DFT results

Sc₄PtNi₂Ga [R3̄m] by PBEsol+DMFT → theoretical energy gap 0.00 eV
FePt₂Mn [Pmmm] by DFT-HSE06 (remark: not the ground state; doubtful: it relaxed to a cell whose proportions differ from the given one's by over 8%) → volume per atom 14.8 Å³ per atom
CsKNaYCl6 [F-43m] by DFT-PBEsol → average electron effective mass 0.90 m₀
MgIn2S4 [R-3m] by DFT (LDA) → bulk modulus B0 44 GPa
SnSi₂ [I4/mmm] by DFT-r2SCAN → volume per atom 19.5 Å³ per atom
VNi5 [C2/m], on the lattice of TiNi5 by DFT-HSE06 → theoretical energy gap 0.00 eV
Rb₂Se₅ [C2/m] by DFT-PBEsol → volume per atom 29.9 Å³ per atom; vs expt.: Rb2Se5 (P212121): volume = 32.22 Å³/atom (diffraction)
Pb5Ge6C [P3m1], on the lattice of Sn5Ge6C by DFT-PBEsol → optical reflectance for 589 nm light 46.76 %, real part of the complex refractive index at 589 nm 3.836, imaginary part of the refractive index at 589 nm 2.331, real part of the complex refractive index at 193 nm 0.757, imaginary part of the refractive index at 193 nm 2.195
UPt₂Al₃ [P6/mmm] by DFT-HSE06 (remark: not the ground state) → near-Fermi-level density of states (DOS, window half-width ≈ 0.2 eV) 0.299 states/eV per atom, degree of spin polarisation around EF -14.94 %, largest single-site spin moment (m_max) 2.458 μ_B
VS₂H [R3m], +1% uniaxial strain along [1-100] by PBEsol+DMFT → maximum long-time d-shell magnetic moment in the paramagnetic phase 0.000 μ_B, maximum instantaneous local moment of a d shell 1.724 μ_B
FeCo2Si [P4/mmm], on the lattice of FeCo2Ga by OFR2 → near-Fermi-level density of states (DOS, window half-width ≈ 0.2 eV) 0.461 states/eV per atom, average band velocity magnitude at EF 3.783 10⁵ m/s, degree of spin polarisation around EF -15.36 %, largest single-site spin moment (m_max) 2.828 μ_B; vs expt.: unstrained FeCo2Si (L2_1 full Heusler, Fm-3m): ordered moment = 2.6 μB (for Fe, 300 K, XMCD at L2)
Hf₃GaN₂ [Immm] by vdW-DF-cx → volume per atom 14.2 Å³ per atom
Pb₅CdSeTe₅ [P3m1], -2.4% biaxial strain in the (0001) plane, other dimensions held by DFT-PBEsol → mean in-plane stress (negative in compression) -2.837 GPa
CsHg [Pm3̄m] by vdW-DF3-opt2 (remark: doubtful) → E − E(P1̄) 27.09 meV atom⁻¹
Mo2Co4PtGeSi4 [I4mm] by MACE-MPA-0 (machine-learned potential) → Hill-averaged shear modulus GH 64.32 GPa, polycrystalline Young's modulus (Hill) 177.4 GPa, elastic stiffness coefficient c11 315.6 GPa, elastic stiffness coefficient c12 192.6 GPa, elastic stiffness coefficient c13 217.9 GPa, elastic stiffness coefficient c33 308.0 GPa
FeCu₂Au [R3̄m] by DFT-r2SCAN → formation energy from the elements 0.16 eV atom⁻¹